Calculated properties

We ran HSE06 on the (110) face of monoclinic La3GaO (C2/m) (12.4 Å film) and found that its work function φ is 2.33 eV.
We ran PBEsol on rhombohedral sodium yttrium chloride (Na3YCl6) (R-3) and found that its single-crystal elastic constant C44 is 11.87 GPa, its VRH Poisson's ratio is 0.314, its vL (polycrystal) is 3.828 km s⁻¹, its aggregate shear-wave velocity VS is 1.995 km s⁻¹ and its θD from elastic constants is 223.6 K.
When the (11-20) face of trigonal AlBNP (P3m1) (7.9 Å film) is calculated with BEEF-vdW, the EA is 3.59 eV.
When neutral antisite Ti on the Cr sublattice in rhombohedral Cr3GaTiSe8 (R3m) (26-atom cell, from the pure elements) is calculated with HSE06 (remark: doubtful: it includes the strain energy of another functional's geometry), the defect formation enthalpy ΔHf is -1.33 eV.
We ran HSE06 on a Sb-on-Sc substitution in tetragonal ScZrS (P4/nmm) (1 in 8) and found that its DOS within ~0.4 eV of EF is 0.432 states/eV per atom.
We ran HSE06+D3 on monoclinic hafnium triselenide (HfSe3) (P2_1/m) and found that its a is 5.367 angstrom, its unit-cell edge length b is 3.709 angstrom, its lattice constant c is 9.606 angstrom, its D_calc is 7.273 g/cm^3, its average nearest-neighbour interatomic distance is 2.518 angstrom and its mean bond length at the Hf site for 8-fold coordination is 2.746 angstrom. Measurements on it find a = 5.379 Å (295 K, powder X-ray diffraction, on the paper's own axes).
When a neutral Cu vacancy in Cu2ZnAlTe4 (I-42m) (32-atom cell, from the pure elements) is calculated with HSE06 (remark: doubtful: it includes the strain energy of another functional's geometry), the defect formation enthalpy ΔHf is 1.44 eV.
When Cd substituting for In (site 1 of 2) in ScInO3 (R3) (1 in 8) is calculated with PBEsol, the ΔE_sub is 3.11 eV.
We ran rVV10 on a two-dimensional crystal of monoclinic ZrTi2SnSe8 (C2/m) (1 layer) and found that its E_form is -0.79 eV atom⁻¹.
We ran PBEsol on hexagonal Co2PdNi (P-6m2) and found that its volume is 11.7 Å³ per atom.
When tetragonal BeCd3Te4 (I-42m) is calculated with PBEsol, the volume is 30.6 Å³ per atom.
When a neutral P vacancy (site 3 of 4) in Ga5Al3N4P4 (Pm) (32-atom cell) is calculated with PBEsol, the calculated E_LUMO − E_HOMO is 0.000 eV.
When the (11-20) face of hexagonal CaYPt4Sn2 (P-6m2) (11.3 Å film) is calculated with r2SCAN, the average nearest-neighbour interatomic distance is 2.749 angstrom, the distance between the top and bottom atomic planes of the slab is 9.280 angstrom and the minimum nearest-neighbour distance is 2.642 angstrom.
When triclinic HgAlGaTe2Se2 (P1) is calculated with PBEsol, the orientationally averaged effective hole mass (harmonic average) is 0.251 m0, the isotropic shear modulus μ (Hill approximation) is 18.03 GPa, the VRH Young's modulus is 45.63 GPa, the maximum phonon frequency at Γ (simulation cell) is 355.3 cm^-1, the energy relative to the composition-weighted average of HgGa2Te2Se2 and HgAl2Te2Se2 in their P1 forms is 2.752 meV/atom and the VRH Poisson's ratio is 0.265.
We ran r2SCAN on neutral antisite Zn on the Ag sublattice in monoclinic AgZn4 (C2/m) (30-atom cell, Zn-rich) and found that its defect formation enthalpy ΔHf is 0.34 eV.
We ran LDA on a neutral K monovacancy in trigonal potassium hexafluoropalladate(IV) (K2PdF6) (P-3m1) (27-atom cell, from the pure elements) (remark: doubtful: it includes the strain energy of another functional's geometry) and found that its defect formation enthalpy ΔHf is 6.51 eV.
We ran HSE03 on the (010) face of orthorhombic CuPS (Pnma) (3.5 Å film) and found that its calculated VBM–CBM gap is 1.72 eV.
When MoRh2Co (I4/mmm) is calculated with PBEsol, the volume is 13.1 Å³ per atom.
When Cr substituting for Al in Ti5Al2C3 (R-3m) (1 in 8) is calculated with r2SCAN, the a is 3.059 angstrom, the lattice constant c is 48.78 angstrom, the mean dopant-site bond length (CN = 12) is 2.987 angstrom and the ΔV_atom/V_atom is 0.194 %.
We ran HSE06 on a neutral N monovacancy (site 1 of 4) in monoclinic ordered Sc0.875Al0.125N (P2/m) (32-atom cell) and found that its calculated E_LUMO − E_HOMO is 0.000 eV.
We ran PET-OMat-S (machine-learned potential) on the (001) face of triclinic KGeTe3 (P-1) (13.0 Å film) and found that its surface energy σ is 0.17 J/m^2.
We ran HSE06 on the (101) face of tetragonal Sc5Ru4In (P4/mmm) (6.3 Å film) (remark: doubtful: it includes the strain energy of another functional's geometry) and found that its surface energy σ is 2.03 J/m^2.
When the (100) face of tetragonal Ti2NiAl (I4/mmm) (8.2 Å film) is calculated with PBEsol, the DOS within ~0.2 eV of EF is 0.984 states/eV per atom.
We ran r2SCAN on the (10-10) surface of Y3PS2 (P-3m1) (13.5 Å film) and found that its surface energy σ is 1.30 J/m^2.
We ran PBEsol on Hf2SiGeO8 (I-4m2) and found that its static relative permittivity is 13.2.
When the (110) face of monoclinic LaPd2Sn2 (C2/m) (13.0 Å film) is calculated with r2SCAN+SOC (remark: doubtful: it includes the strain energy of another functional's geometry), the surface energy σ is 1.10 J/m^2.
When a neutral O monovacancy (site 2 of 4) in orthorhombic barium indate (Ba2In2O5) (Pmm2) (36-atom cell, from the pure elements) is calculated with r2SCAN+rVV10 (remark: doubtful: it includes the strain energy of another functional's geometry), the defect formation enthalpy ΔHf is 3.79 eV.
We ran PBEsol on an Au-on-Cd substitution in trigonal RaCd2Sb2 (P-3m1) (1 in 12) and found that its ΔE_sub is 0.49 eV.
When rhombohedral K2MnGeF6 (R-3) is calculated with PBEsol, the wavenumber of the lowest-lying optical phonon at the Brillouin zone centre (negative if imaginary) is -27.05 cm^-1.
We ran PET-OMat-S (machine-learned potential) on a Eu-on-In substitution (site 2 of 2) in trigonal InGa2N2As (P3m1) (1 in 8) and found that its ΔE_sub is -1.46 eV.
We ran PBEsol+SOC on an Ag-on-Mn substitution in tetragonal MnGaGe (P4/nmm) (1 in 8) (remark: doubtful: the result may owe much to the strain of another method's geometry) and found that its net μ_spin per cell is 16.63 Bohr magnetons and its highest spin magnetic moment among all atomic sites is 2.641 Bohr magnetons.
When the (100) face of tetragonal Pt5NiGeSi2 (I-4m2) (3.9 Å film) is calculated with HISS (remark: doubtful: it includes the strain energy of another functional's geometry), the surface energy σ is 1.48 J/m^2.